Computed values

When a silver atom occupying a copper lattice site (Ag_Cu) in Cu2In2SeS3 (C2) (1-in-8 replacement) is calculated with r2SCAN, the computed maximum bandgap in the neighbourhood of the Fermi energy is 0.305 eV and the computed HOMO-LUMO gap is 0.305 eV. Experiment gives CuInSe0.5S1.5 (alloy, I-42d) a band gap of 1.33 eV (film, 295 K, optical transmission).

We ran PBEsol on a calcium atom occupying a potassium lattice site (Ca_K) in K2PtH4 (I4/mmm) (1-in-8 replacement) and found that its computed maximum bandgap in the neighbourhood of the Fermi energy is 2.409 eV and its computed HOMO-LUMO gap is 0.000 eV.

We ran HSE06@PBE on neutral antisite phosphorus on the indium sublattice (P_In) (site 2 of 2) in In2GaAl2P5 (Cm) (30-atom supercell) and found that its computed maximum bandgap in the neighbourhood of the Fermi energy is 0.996 eV and its computed HOMO-LUMO gap is 0.981 eV.

When Mg4SnSi3N8 (C2) is calculated with HSE06@PBE, the computed maximum bandgap in the neighbourhood of the Fermi energy is 4.074 eV and the computed HOMO-LUMO gap is 4.074 eV.

We ran PBEsol on the neutral hydrogen interstitial (H_i) in InGa3N4 (P3m1) (32-atom supercell) and found that its computed maximum bandgap in the neighbourhood of the Fermi energy is 0.716 eV and its computed HOMO-LUMO gap is 0.000 eV. In the lab, In0.25Ga0.75N (alloy, wurtzite, P63mc) shows a band gap of 2.71 eV (film, spectroscopic ellipsometry).

We ran PBE0@PBE on a neutral oxygen monovacancy (V_O) (next to 2 Sb and 1 Zn) in ZnSb2O4 (P42/mbc) (28-atom supercell) and found that its computed maximum bandgap in the neighbourhood of the Fermi energy is 2.605 eV and its computed HOMO-LUMO gap is 2.605 eV.

When a Zn-for-B substitution in AlBN2 (Pmc21) (sublattice concentration 1/16) is calculated with r2SCAN, the computed maximum bandgap in the neighbourhood of the Fermi energy is 4.675 eV and the computed HOMO-LUMO gap is 0.000 eV.

When a neutral Si vacancy (next to 4 Si) in GeSi3 (R3m) (under +1.5% of biaxial strain in the (0001) plane ({111} on the underlying cubic axes), 28-atom cell) is calculated with vdW-DF-cx, the computed maximum bandgap in the neighbourhood of the Fermi energy is 0.451 eV and the computed HOMO-LUMO gap is 0.000 eV.

We ran PBEsol on a neutral Y interstitial in YLuCl6 (P-6) (24-atom cell) (remark: doubtful: it relaxed to a cell whose proportions differ from the given one's by over 8%) and found that its computed maximum bandgap in the neighbourhood of the Fermi energy is 3.723 eV and its computed HOMO-LUMO gap is 0.000 eV.

We ran HSE06@PBE on HfGeO4 (Cmmm) and found that its computed maximum bandgap in the neighbourhood of the Fermi energy is 3.224 eV and its computed HOMO-LUMO gap is 3.224 eV.

We ran WC on Al4P3Sb (P1) and found that its computed maximum bandgap in the neighbourhood of the Fermi energy is 0.594 eV and its computed HOMO-LUMO gap is 0.594 eV.

When the neutral hydrogen interstitial (H_i) in HfZrTi2S8 (P3m1) (36-atom supercell) is calculated with HSE06, the computed maximum bandgap in the neighbourhood of the Fermi energy is 0.506 eV and the computed HOMO-LUMO gap is 0.000 eV.

We ran HSE06 on Al3NP2 (C222) and found that its computed maximum bandgap in the neighbourhood of the Fermi energy is 0.780 eV and its computed HOMO-LUMO gap is 0.780 eV.

We ran PBE+D3 on a silver atom occupying a silicon lattice site (Ag_Si) in GeSiO4 (Cmmm) (1-in-4 replacement) and found that its computed maximum bandgap in the neighbourhood of the Fermi energy is 1.135 eV and its computed HOMO-LUMO gap is 0.000 eV.

We ran B3LYP+D4 on InGaAl2N4 (Cm) and found that its computed maximum bandgap in the neighbourhood of the Fermi energy is 3.449 eV and its computed HOMO-LUMO gap is 3.449 eV.

When HfZrO4 (I41/a) is calculated with mBJ, the computed maximum bandgap in the neighbourhood of the Fermi energy is 5.427 eV and the computed HOMO-LUMO gap is 5.427 eV.

When Si6C5Ge (P31m) is calculated with PBE, the computed maximum bandgap in the neighbourhood of the Fermi energy is 1.536 eV and the computed HOMO-LUMO gap is 1.536 eV.

We ran HSEsol on PaCl5 (C2/c) and found that its computed maximum bandgap in the neighbourhood of the Fermi energy is 3.643 eV and its computed HOMO-LUMO gap is 3.643 eV.

We ran HSE06@PBE on BP (Imm2) (-1.2% biaxial strain in the (110) plane) and found that its computed maximum bandgap in the neighbourhood of the Fermi energy is 1.829 eV and its computed HOMO-LUMO gap is 1.829 eV. In the lab, unstrained BP (F-43m) shows a band gap of 2.1 eV.

We ran HSE03 on a neutral hafnium monovacancy (V_Hf) in zinc-blende HfC (32-atom supercell) (remark: doubtful: the moment doesn't fit the electron count, so bands are partly filled on this k-mesh) and found that its computed maximum bandgap in the neighbourhood of the Fermi energy is 0.314 eV, its computed HOMO-LUMO gap is 0.000 eV, its total spin moment per cell is 2.5 μ_B and its maximum atom-resolved spin moment is 0.222 μ_B.

When AlGaPAs (Pmm2) is calculated with HSE06@PBE, the computed maximum bandgap in the neighbourhood of the Fermi energy is 1.876 eV and the computed HOMO-LUMO gap is 1.876 eV.

When neutral antisite tellurium on the selenium sublattice (Te_Se) (site 1 of 3) in a sheet of InSb3Se3Te3 (20-atom supercell) is calculated with HSE06@PBE, the computed maximum bandgap in the neighbourhood of the Fermi energy is 0.798 eV and the computed HOMO-LUMO gap is 0.798 eV.

We ran rSCAN on alpha-quartz GeO2 (P3221) and found that its computed maximum bandgap in the neighbourhood of the Fermi energy is 3.826 eV and its computed HOMO-LUMO gap is 3.826 eV. Experiment gives it a band gap of 6.6 eV (hexagonal, quartz type).

We ran PBEsol on Ag2S (Cmcm) (-2.4% biaxial strain in the (001) plane) and found that its computed maximum bandgap in the neighbourhood of the Fermi energy is 1.102 eV and its computed HOMO-LUMO gap is 1.102 eV. Experimentally, unstrained Ag2S (P21/c) has a band gap of 1.1 eV (approximate).

When In7PAs6 (R3) is calculated with HSE06, the computed maximum bandgap in the neighbourhood of the Fermi energy is 0.500 eV and the computed HOMO-LUMO gap is 0.500 eV.

We ran HSE06 on AlIn3P4 (P-43m) and found that its computed maximum bandgap in the neighbourhood of the Fermi energy is 2.029 eV and its computed HOMO-LUMO gap is 2.029 eV. Experiment gives AlIn3P4 (alloy, P63mc) a band gap of 2.05 eV (nanostructure, 300 K, cathodoluminescence).

We ran r2SCAN on WSeS (P-6m2) and found that its computed maximum bandgap in the neighbourhood of the Fermi energy is 0.832 eV and its computed HOMO-LUMO gap is 0.832 eV. When WSeS (P3m1) is measured, the optical gap is 1.9 eV (film, 1 layer, 0 K, photoluminescence).

When a neutral carbon monovacancy (V_C) (site 3 of 3) in SnSi4C5 (I-4m2) (50-atom supercell) is calculated with HSEsol, the computed maximum bandgap in the neighbourhood of the Fermi energy is 1.232 eV and the computed HOMO-LUMO gap is 1.232 eV.

We ran HSE06@PBE on Si5GeN8 (Pm) and found that its computed maximum bandgap in the neighbourhood of the Fermi energy is 5.647 eV and its computed HOMO-LUMO gap is 5.647 eV.

When an isolated sheet of MgP2SnS6 is calculated with rSCAN, the computed maximum bandgap in the neighbourhood of the Fermi energy is 2.159 eV and the computed HOMO-LUMO gap is 2.159 eV.

When the neutral hydrogen interstitial (H_i) in BaPdF4 (I4/mcm) (24-atom supercell) is calculated with PBE, the computed maximum bandgap in the neighbourhood of the Fermi energy is 1.644 eV and the computed HOMO-LUMO gap is 0.541 eV.

We ran PW91 on a neutral Si-on-Hf antisite in HfSiO4 (I41/amd) (36-atom cell) and found that its computed maximum bandgap in the neighbourhood of the Fermi energy is 3.218 eV and its computed HOMO-LUMO gap is 3.218 eV. When undoped HfSiO4 (amorphous) is measured, the band gap is 6.0 eV.